formula & symmetry & system & theory & remark & result & observed \\
\hline
Pt4Ru5 & I4/mmm & on the lattice of Ag4Ru5 & r2SCAN & doubtful: the k-mesh, or the interpolation on it, may be too coarse & N(E) within ~0.2 eV of EF 1.208 states/eV per atom & - \\
LiHfIrSi & F-43m & - & MACE-MPA-0 (machine-learned potential) & - & E_f -0.8 eV/atom & - \\
Nb2Co8NiTa & P3m1 & - & r2SCAN & - & magnetization M 0.9 Bohr magnetons per atom & - \\
Re₃TaTi & Fmm2, #42 & - & r2SCAN+rVV10 & - & N(E) within ~0.2 eV of EF 0.554 states/eV per atom & - \\
C₆H₄S₄ & P2₁/c, #14 & at 1.5 GPa & rVV10 & - & average volume per atom 13 A^3/atom & C6H4S4 (P21/c) at ambient pressure: volume 13.96 Å³/atom (150 K, diffraction) \\
KHSO₃ & P-1, #2 & on the lattice of KHSeO3 & HSE06 & - & calculated E_gap 6.4 eV & - \\
NiPd3InSn & P3m1 & - & HSE06 & - & N(E) within ~0.2 eV of EF 0.333 states/eV per atom & - \\
AlLaS₃ & R-3c, #167 & - & PBEsol+D3 & - & effective mass of electrons 0.74 mₑ & - \\
WTl₃O₃F₃ & R3, #146 & at 2 GPa & HSE06 & - & volumetric strain -6.607 % & - \\
BN & P42/mnm & - & PBEsol & - & harmonic mean of the directional hole effective masses 0.683 mₑ & - \\
ordered In₀.₅Ga₀.₅P₀.₂₅Sb₀.₇₅ & R-3m, #166 & - & r2SCAN & - & average volume per atom 24 A^3/atom & - \\
CoCl₃ & R-3, #148 & - & rev-vdW-DF2 & - & strong-absorption edge at α = 10 × 10⁴ cm⁻¹ 1.312 eV; reflectance R at λ = 589 nm 18.88 %; optical constant n at 589 nm 2.320; absorption index k at 589 nm 0.646; optical constant n at 193 nm 0.663; absorption index k at 193 nm 0.188 & - \\
CdCl₂ & - & 2D sheet & LDA & doubtful & harmonic mean of the directional hole effective masses 1.057 mₑ & - \\
ZnAl2HfN4 & Pm & - & LDA & - & calculated direct band gap 2.499 eV & - \\
ordered SnAs₀.₂₅P₀.₇₅ & Pm-3m, #221 & - & r2SCAN & - & N(E) within ~0.2 eV of EF 0.323 states/eV per atom; G_Hill 39.74 GPa; VRH-averaged elastic modulus E 102.3 GPa; C11 164.2 GPa; C12 37.70 GPa; C44 28.85 GPa & - \\
KAsZr2O6 & Amm2 & at 6 GPa & r2SCAN & - & effective mass of electrons 1.01 mₑ & - \\
RbCoGaF6 & P-31m & - & WC & doubtful: it includes the strain energy of another functional's geometry & energy relative to the P312 ordering 86.98 meV atom⁻¹ & - \\
Nb₅Te₂ & I4/mmm, #139 & +1% biaxial strain in the (001) plane & MS0 & - & N(E) within ~0.2 eV of EF 0.837 states/eV per atom & - \\
Ba2Mg4CoPt & Pm & - & PBEsol & - & N(E) within ~0.4 eV of EF 0.761 states/eV per atom; spin polarization ratio near the Fermi energy -8.86 %; maximum site-projected spin moment 0.448 μB & - \\
CoTaTi₂ & Ama2, #40 & - & HSE06 & - & N(E) within ~0.2 eV of EF 0.588 states/eV per atom & - \\
TaVGe & I4/mmm, #139 & - & PBEsol+DMFT & - & largest lasting magnetic moment of any d shell in the paramagnetic regime 0.934 μB; maximum equal-time d-shell moment 2.130 μB; quasiparticle mass enhancement 1.859 & - \\
Cu2InAlO4 & P2/m & - & HSE06 & - & calculated direct band gap 2.666 eV & - \\
Al₂CuNi & P4/mmm, #123 & - & BEEF-vdW & without LO-TO splitting & highest-frequency Γ mode without LO–TO splitting 336 cm-1 & - \\
GaNiAgTi & F-43m, #216 & - & PET-OMat-S (machine-learned potential) & without LO-TO splitting & highest-frequency Γ mode without LO–TO splitting 219 cm-1 & - \\
Fe₉Co₂Mn & P4/mmm, #123 & - & PET-OMat-S (machine-learned potential) & - & lowest zone-centre optic mode frequency (negative when imaginary) 120.9 cm-1 & - \\
Zr3Au2In & P4/mmm & +1% uniaxial strain along [001] & r2SCAN & - & average volume per atom 20 A^3/atom & - \\
ScFeLa₂Se₆ & Fm-3m, #225 & - & CHGNet 0.3.0 (machine-learned potential) & - & average volume per atom 23 A^3/atom & - \\
GaWP & C2, #5 & +4.5% biaxial strain in the (001) plane & r2SCAN & - & N(E) within ~0.2 eV of EF 0.310 states/eV per atom; elastic strain energy 44.19 meV atom⁻¹; mean biaxial stress (tension positive) 9.910 GPa & - \\
YRh2Al2 & I4/mmm & - & r2SCAN & - & N(E) within ~0.2 eV of EF 0.474 states/eV per atom; G_Hill 28.29 GPa; VRH-averaged elastic modulus E 79.14 GPa; C11 153.9 GPa; C12 103.5 GPa; C13 124.5 GPa & - \\
Li₂TlCsBr₄ & I-42m, #121 & - & LDA & doubtful: it includes the strain energy of another functional's geometry & E_f -1.6 eV/atom & - \\
TiCu2Al & Fm-3m & on the lattice of TiIr2Al & GAM & - & N(E) within ~0.2 eV of EF 0.468 states/eV per atom; ⟨vF⟩ 4.510 10⁵ m/s & - \\
Ni₆HfSb & P4/mmm, #123 & - & PBEsol & - & N(E) within ~0.2 eV of EF 0.474 states/eV per atom & - \\